Simulation summary

C15 Laves phase TaV<sub>2</sub>; rev-vdW-DF2; isotropic shear modulus: 34.6 GPa; isotropic Young's modulus: 98.2 GPa; isotropic Poisson's ratio: 0.419; elastic constant C11: 260 GPa; elastic constant C12: 174 GPa; elastic constant C13: 174 GPa [experiment: shear modulus 47.8 GPa (10 K, resonant ultrasound spectroscopy), Poisson's ratio 0.375 (300 K, resonant ultrasound spectroscopy); TaV2 (alloy, Im-3m): Young's modulus 143.8 GPa (295 K, resonant ultrasound spectroscopy)]
α-K<sub>2</sub>Hg<sub>3</sub>Sn<sub>2</sub>S<sub>8</sub>; r²SCANh; calculated band gap: 2.31 eV [experiment: band gap 2.4 eV (α, orthorhombic)]
rhombohedral K<sub>2</sub>Mg(CO<sub>3</sub>)<sub>2</sub> (dipotassium magnesium dicarbonate) (#166); B3LYP; calculated least direct gap: 6.44 eV
chalcopyrite copper gallium disulfide; r²SCAN0; lattice constant a: 5.336 Å; lattice constant c: 10.474 Å [experiment: a = 5.35, c = 10.46 Å (chalcopyrite, 298 K)]
B2 nickel titanium (#221); HSE06; volume: 13.8 Å³ per atom [experiment: TiNi (P21/m): volume 13.68 Å³/atom (diffraction)]
zero-dimensional perovskite tetracesium lead hexabromide (#167); rVV10; volume: 42.0 Å³ per atom [experiment: volume 42.84 Å³/atom (diffraction)]
magnesite (magnesium carbonate); r²SCANh; formation energy: -2.23 eV per atom [experiment: formation enthalpy -1095.8 kJ/mol (magnesite, 298.15 K)]
cubic ZnTe (zinc telluride) (#216); RPBE; highest phonon at Γ with LO-TO splitting: 187 cm⁻¹; LO phonon at Γ: 187 cm⁻¹ [experiment: zone-centre LO phonon 206 cm⁻¹ (zincblende, single crystal, 298 K, Raman scattering)]